Simulation summary

| Formula | Space group | Case | experimental value | Theory | Remark | Result |
|---|---|---|---|---|---|---|
| silver bismuth fluoride (AgBiF4) | Cmmm, orthorhombic | - | - | SevenNet-l3i5 (machine-learned potential) | - | softest optical mode frequency at q = 0 (negative if unstable) 47.33 cm-1 |
| Cs6OBr4 | R-3c, rhombohedral | - | - | DFT-PBE | - | formation energy -1.6 eV/atom |
| lead vanadium oxide (Pb2V2O7) | Fd-3m, cubic | using the Pb2Nb2O7 cell parameters | - | DFT-PBE | - | calculated Eg 0.2 eV |
| CoPtGeSi | Pm | +1.5% biaxial strain in the (001) plane | - | PET-OMat-S (machine-learned potential) | - | atomic volume 15 A^3/atom |
| titanium platinum telluride (TiPtTe4) | P2/m, monoclinic | - | - | PBE+D3(BJ) | - | atomic volume 25 A^3/atom |
| titanium ruthenium oxide (TiRuO3) | R3c, rhombohedral | - | - | DFT-PBE | - | cell parameter a 4.876 Å; lattice constant c 15.16 Å; density ρ 6.285 g/cc; avg. NN distance rNN 1.981 Å |
| TaSi3C4 | P3m1, trigonal | - | - | DFT-PBE | without LO-TO splitting | highest Γ-point phonon frequency 822 cm-1 |
| LaYCu2Sb4 | P4mm | - | - | DFT-PBEsol | - | average DOS within approximately ±0.2 eV of the Fermi level 0.308 states/eV per atom |
| ZrWMo2N4 | P2/m | at 4.5 GPa | - | DFT (r2SCAN) | - | cell parameter a 4.975 Å; unit-cell edge length b 2.910 Å; lattice constant c 5.757 Å; density ρ 10.42 g/cc; avg. NN distance rNN 2.174 Å; minimum first-shell coordination distance d_min of Mo 2.183 Å |
| zirconium oxide (ZrO2) | Pca2_1, orthorhombic | - | volume = 11.28 Å³/atom (diffraction) | DFT-PBEsol | - | atomic volume 11 A^3/atom |
| BiCr2FeO6 | R3 | - | - | PBE+U | - | formation energy -2.0 eV/atom |
| Mg3Sb2 | P-3m1 | -2.25% biaxial strain in the (0001) plane | - | DFT (LDA) | - | softest optical mode frequency at q = 0 (negative if unstable) 80.95 cm-1 |
| In2Au2O3S3 | C2, monoclinic | - | - | DFT-PBEsol | - | cell parameter a 13.13 Å; unit-cell edge length b 4.061 Å; lattice constant c 8.332 Å; density ρ 7.233 g/cc; avg. NN distance rNN 2.085 Å; cell angle beta (conventional cell) 127.5 degrees |
| Li2Ni3Ga intermetallic | R-3m, rhombohedral | +2% biaxial (10-10) strain at constant perpendicular cell length | - | DFT-PBEsol | - | avg. NN distance rNN 2.517 Å; minimum first-shell coordination distance d_min of Ga 2.409 Å; distance from Ga to its farthest first-shell neighbor 2.421 Å |
| silver lithium copper telluride (AgLiCu2Te2) | P-3m1, trigonal | - | - | PET-OMAD-S (machine-learned potential) | - | second-order elastic constant C44 10.44 GPa; VRH Poisson's ratio 0.392; aggregate compressional wave velocity VP 3.248 km s⁻¹; S-wave velocity of the polycrystalline material 1.368 km s⁻¹; θD from elastic constants 173.3 K |
| Li2PdIn | F-43m | - | - | WC | - | average DOS within approximately ±0.2 eV of the Fermi level 0.371 states/eV per atom; average electron speed at the Fermi level 8.855 10⁵ m/s |